Formula	Symmetry	Case	Method	Result	measured
trigonal HfSiO₄	P312	-	DFT-PBEsol	computed smallest direct gap 4.886 eV	-
monoclinic GeSi₂O₆	C2	-	HSE06@PBE	computed smallest direct gap 6.643 eV	-
trigonal InAl₂Sb₂As	P3m1	on the lattice of GaAl2Sb2As	DFT-PBEsol	mean distance to the nearest neighbour 2.541 Å; mean distance from the In site to its 4 nearest neighbours 2.638 Å	-
t-HfO₂	-	+2% uniaxial strain along [001]	DFT-PBEsol	volume 11.1 Å³/atom	unstrained HfO2 (P21/c): volume = 11.53 Å³/atom (diffraction)
tetragonal ReMoO₆	P4mm	-	DFT-PBEsol	energy relative to the P4212 order -6.582 meV/atom	-
trigonal NbMoS₃Se	P3m1	-	DFT-PBE	density of states within about 0.2 eV of the Fermi level 0.453 states/eV per atom	-
rhombohedral KBe₂BO₃F₂	R32	at 20 GPa	DFT (LDA)	electron effective mass 3.01 m_e	-
NaNiGeO4	P212121	-	DFT-r2SCAN	computed gap between filled and empty bands at the mesh's k-points, which can be wider than the band gap (0 if under 0.1 eV) 1.48 eV	-
orthorhombic SnGe₂SiO₈	Pmmn	-	MACE-MPA-0 (machine-learned potential)	bulk modulus 211 GPa	-
orthorhombic AgCuS	Cmcm	-3.6% biaxial strain in the (010) plane	DFT-PBE	lattice constant a 3.831 Å; lattice constant b 7.049 Å; lattice constant c 8.164 Å; density 6.131 g/cm³; mean distance to the nearest neighbour 2.336 Å; shortest distance from Ag to its first shell of neighbours 2.443 Å	AgCuS (Cmcm): a = 4.06, b = 6.66, c = 7.99 Å (diffraction, on the paper's own axes); unstrained AgCuS (stromeyerite, Cmcm): density = 6.33 g/cm³ (calculated from X-ray cell)
rhombohedral BiSbS₃	R3m	+1.5% uniaxial strain along [1-100]	PBE+D3(BJ)	mean transverse strain -0.491 %	-
rhombohedral Hf₈O₁₃	R3̄	-	DFT-PBE	lattice constant a 8.301 Å; lattice constant c 14.94 Å; density 9.143 g/cm³; mean distance to the nearest neighbour 2.084 Å; shortest distance from Hf to its first shell of neighbours 1.998 Å; longest distance from Hf to its first shell of neighbours 2.241 Å	-